Simulation summary

orthorhombic Ag2LaSb2 (Cmcm) | r²SCAN+rVV10 | bulk modulus: 71 GPa
trigonal AlBiTeO6 (P312) | r²SCAN | bulk modulus: 156 GPa
orthorhombic Au3Ag4 (Immm) | r²SCAN | bulk modulus: 124 GPa
cubic Fe4CaSb12 (Im-3) | r²SCAN | bulk modulus: 74 GPa [experimental value: bulk modulus 87 GPa (filled skutterudite, 300 K, high-pressure synchrotron powder XRD)]
orthorhombic YLaO3 | r²SCAN | bulk modulus: 144 GPa
hexagonal BeHfSi (P6_3/mmc) | r²SCAN+rVV10 | bulk modulus: 155 GPa
hexagonal SnAuPr (P6_3mc) | r²SCAN | bulk modulus: 80 GPa
trigonal NiKIO6 (P312) | r²SCAN+U | bulk modulus: 63 GPa
tetragonal Ga5Mn2Sc (I4/mmm) | r²SCAN | bulk modulus: 88 GPa
n = 2 Ruddlesden–Popper Ti2Sr3O7 | GGA-PBEsol | bulk modulus: 153 GPa
Nb3W2Mo4 (P-3m1) | r²SCAN | bulk modulus: 251 GPa
Sr2Sb (I4/mmm) | r²SCAN+rVV10 | bulk modulus: 31 GPa